Q: What does PBE0 give for NaLiHgTe2 (space group P-4m2)?
A: The calculated minimum direct band gap is 1.798 eV.

When unstrained BaMn2As2 (tetragonal ThCr2Si2-type, I4/mmm) is measured, a = 4.169, c = 13.473 Å (single crystal, 293 K, single-crystal x-ray diffraction).
Task: estimate the PBEsol result for BaMn2As2 (barium manganese arsenide) (space group I4/mmm) ((110) in-plane biaxial strain of +2%).
Answer: length of lattice vector a 4.021 Å, c-axis length 13.28 Å, volumetric mass density 6.144 g cm⁻³, average nearest-neighbour interatomic distance 2.645 Å, minimum first-shell distance around As 2.461 Å and distance from As to its farthest first-shell neighbor 2.461 Å

Task: estimate the SevenNet-l3i5 (machine-learned potential) result for Ni4AgCuSn2 (space group P4/mmm) ((100) in-plane biaxial strain of -3%).
Answer: strain energy per atom 15.28 meV per atom and ⟨σ∥⟩ (tension positive) -6.165 GPa

Q: What does PBEsol give for La2ScRuO6 (space group P4/mmm) (remark: doubtful)?
A: The degree of spin polarisation around EF is -22.61 % and the highest spin magnetic moment among all atomic sites is 0.515 μ_B.